Simulation summary

rock-salt MgS [Fm-3m] by PBE0 → highest Γ-point phonon frequency including LO-TO splitting 408 1/cm, long-wavelength LO phonon frequency ω<sub>LO</sub> 408 1/cm [observed: zone-centre LO phonon = 430 cm⁻¹ (NaCl type)]
orthorhombic Ag1 K2 S4 V1 [Fddd] by DFT-r2SCAN → length of lattice vector b 13.048 Å, c-axis lattice parameter 22.348 Å [observed: a = 5.807, b = 12.939, c = 22.296 Å (diffraction, on the paper's own axes)]
monoclinic Eu1 K2 Se5 Si1 [P2<sub>1</sub>/c] by BEEF-vdW → E<sub>f</sub> -1.12 eV atom⁻¹
double perovskite Ba<sub>2</sub>ZnWO<sub>6</sub> by HSE06, corrected for spin-orbit coupling → computed band-gap energy 4.55 eV
orthorhombic Ca1 O3 Sn1 [Pnma] by DFT (LDA) → cell parameter a 5.637 Å, length of lattice vector b 7.804 Å, c-axis lattice parameter 5.442 Å [observed: a = 3.93 Å (perovskite, cubic or pseudocubic cell, on the paper's own axes)]
half-Heusler HfNiSn [F-43m] by DFT-PBE → atomic volume 19.1 Å³/atom [observed: volume = 18.77 Å³/atom (diffraction)]
GdAlO<sub>3</sub> perovskite [Pnma] by DFT-r2SCAN (remark: in its own antiferromagnetic order) → net spin moment 0.00 μB per atom
monoclinic Ag1 Au1 Te4 [P2/c] by BLYP → cell parameter a 9.336 Å, length of lattice vector b 5.043 Å, c-axis lattice parameter 10.512 Å, lattice parameter β 123.93 deg [observed: b = 4.478 Å (X-ray structure refinement, on the paper's own axes)]